Simulation summary

In experiments on BaSi2 (Pnma), the band gap is 1.3 eV (orthorhombic BaSi2 type, 300 K, indirect). We ran sX-LDA on orthorhombic BaSi2 (space group Pnma) and found that its theoretical band gap is 1.00 eV.

We ran MACE-MPA-0 (machine-learned potential) on BiLa6SbO6 (space group Cm, no. 8) and found that its G_VRH is 28.48 GPa, its isotropic Young's modulus in the Voigt–Reuss–Hill (VRH) scheme is 75.87 GPa, its Poisson's ratio from the Hill-averaged bulk and shear moduli is 0.332, its polycrystalline longitudinal elastic wave velocity vl is 4.120 km s⁻¹, its speed of sound (shear waves, polycrystal) is 2.066 km s⁻¹ and its elastic Debye temperature θD is 244.7 K.

When Al4CaBaSe4Te4 (space group C222, no. 21) (uniaxially strained by +0.75% along [010]) is calculated with DFT (r2SCAN), the longest center-to-vertex distance in the Al coordination polyhedron is 2.656 Å and the average transverse strain is -0.154 %.

We ran PBEsol0 on C8H4Cl2N2 (space group C2/c, no. 15) (at a pressure of 4 GPa) and found that its theoretical smallest valence-to-conduction band gap at the same k-point is 3.964 eV.

We ran SevenNet-l3i5 (machine-learned potential) on Ni2RuCo7 (space group P3m1, no. 156) and found that its G_VRH is 78.30 GPa, its isotropic Young's modulus in the Voigt–Reuss–Hill (VRH) scheme is 207.9 GPa, its elastic constant C11 is 318.0 GPa, its elastic constant C12 is 191.0 GPa, its elastic constant C13 is 104.7 GPa and its elastic constant C33 is 372.1 GPa.

We ran DFT (PBEsol) on CoCeSi (space group P4/nmm, no. 129) and found that its near-EF spin polarization is 76.29 % and its maximum local spin moment is 0.611 Bohr magnetons.

We ran r2SCAN+D3(BJ) on La4HF3Cl8 (space group Imm2, no. 44) and found that its V/N is 23.8 Å^3/atom.

We ran hybrid DFT (HSE06) on InSc2Te (space group R3m, no. 160) and found that its density of states within about 0.2 eV of the Fermi energy is 0.557 states/eV per atom and its average vF is 3.569 10⁵ m/s.

We ran hybrid DFT (HSE06) on LiK2Rb3Sb2 (space group R-3m, no. 166) and found that its elastic constant C13 is 2.60 GPa, its elastic constant C33 is 31.07 GPa, its elastic constant C44 is 2.69 GPa, its Poisson's ratio from the Hill-averaged bulk and shear moduli is 0.301, its polycrystalline longitudinal elastic wave velocity vl is 2.620 km s⁻¹ and its speed of sound (shear waves, polycrystal) is 1.398 km s⁻¹.

Measurements on MnSe2 (Pa-3) find a volume of 22.02 Å³/atom (diffraction). We ran vdW-DF-cx on manganese diselenide (MnSe2) (space group P-3m1, no. 164) and found that its V/N is 20.1 Å^3/atom.

When Ag4Ni5 (space group I4/m, no. 87) is calculated with DFT (r2SCAN), the E_form is 0.31 eV/atom.

We ran DFT (PBEsol) on SnCu5 (space group R32, no. 155) and found that its density of states within about 0.2 eV of the Fermi energy is 0.280 states/eV per atom.

When Ca3MgZn2N2Sb2 (space group Pm) is calculated with DFT (r2SCAN), the V/N is 20.8 Å^3/atom.

We ran mBJ on ZnPd3O6 (space group Cmmm, no. 65) (uniaxially strained by -1.5% along [010]) and found that its theoretical smallest valence-to-conduction band gap at the same k-point is 0.631 eV.

We ran DFT (PBEsol) on Bi4Sc5Te (space group Immm, no. 71) and found that its V/N is 25.9 Å^3/atom.

We ran MACE-MPA-0+D3(BJ) (machine-learned potential) on SnIBr2 (space group C2/m, no. 12) (-1% (001) biaxial strain) and found that its V/N is 42.1 Å^3/atom.

When HgPtF6 (space group R-3, no. 148) (uniaxially strained by -1.6% along [0001]) is calculated with DFT (r2SCAN), the V/N is 14.1 Å^3/atom.

We ran HSE06+D3(BJ) on C5H12N2S (space group P2_1/c, no. 14) (at a pressure of 1 GPa) (remark: without LO-TO splitting) and found that its highest-frequency Γ mode without LO–TO splitting is 3406 1/cm.

When MoWSe4 (space group Amm2, no. 38) is calculated with GFN1-xTB (tight binding) (remark: doubtful: it relaxed to a cell whose proportions differ from the given one's by over 8%), the V/N is 19.2 Å^3/atom.

We ran PET-OMat-S (machine-learned potential) on Zr3VGa2C2 (space group P-3m1) and found that its lowest optical phonon frequency at Γ (imaginary shown as negative) is 39.96 1/cm.

We ran rVV10 on Ti4VS6Se4 (space group P3m1, no. 156) (in the VSn4S6Se4 lattice) and found that its theoretical band gap is 0.00 eV.

In experiments on unstrained K2ReCl6 (Fm-3m), the ordered moment is 2.6 μB (for Re, neutron diffraction). When antifluorite dipotassium hexachlororhenate (uniaxially strained by -1.5% along [001]) is calculated with DFT (r2SCAN) (remark: not the ground state), the maximum local spin moment is 2.486 Bohr magnetons, the elastic strain energy is 0.439 meV atom⁻¹ and the axial stress under uniaxial loading (tensile positive) is -0.279 GPa.

When CrNaSe2 (space group P-3m1, no. 164) is calculated with PBEsol+DMFT, the largest persistent d-electron local moment in the paramagnet is 3.197 Bohr magnetons and the max. instantaneous d moment is 3.396 Bohr magnetons.

When Cd4S2SeTe (space group P3m1, no. 156) (-3% axial strain along [0001] at fixed cross-section) is calculated with DFT (r2SCAN), the elastic strain energy is 7.419 meV atom⁻¹ and the axial stress under uniaxial loading (tensile positive) is -2.514 GPa.

Experimentally, LiBC (P63/mmc) has a = 2.751, c = 7.055 Å (hexagonal layered, ordered B-C layers, 300 K, x-ray powder diffraction). We ran DFT (PBEsol) on lithium borocarbide (LiBC) (space group P6_3/mmc, no. 194) and found that its unit-cell parameter a is 2.740 Å, its lattice parameter c is 6.949 Å, its crystallographic density Dx is 2.187 g cm⁻³ and its average nearest-neighbour interatomic distance is 1.838 Å.

When Bi2ZnK2Rb2 (space group R-3m, no. 166) is calculated with optB88-vdW, the theoretical smallest valence-to-conduction band gap at the same k-point is 0.545 eV.

We ran MACE-MPA-0 (machine-learned potential) on AgBC4N4 (space group P-43m) (-0.8% uniaxial strain along [001]) and found that its elastic strain energy is 0.037 meV atom⁻¹ and its axial stress under uniaxial loading (tensile positive) is -0.079 GPa.

We ran hybrid DFT (HSE06) on Sn3NbSe8 (space group P-3m1, no. 164) and found that its theoretical band gap is 0.00 eV.

When ZnTi2N MAX phase is calculated with hybrid DFT (HSE06), the E_form is -1.11 eV/atom.

When Nb2PtPd3 (space group Pmm2) is calculated with OFR2, the density of states within about 0.2 eV of the Fermi energy is 0.627 states/eV per atom.

We ran MS1 on Hg3Cd3Se5Te (space group C2/m, no. 12) and found that its density of states within about 0.4 eV of the Fermi energy is 0.319 states/eV per atom.

We ran DFT-LDA on Pb3HgTe4 (space group P4/mmm) and found that its V/N is 30.7 Å^3/atom.